DFT results

| crystal | symmetry | system | method | atomic volume [Å3/atom] | expt. |
|---|---|---|---|---|---|
| LiO | P42/mnm | at 10 GPa | r2SCAN meta-GGA | 8 | LiO (P63/mmc) at ambient pressure: volume = 8.47 Å³/atom (diffraction) |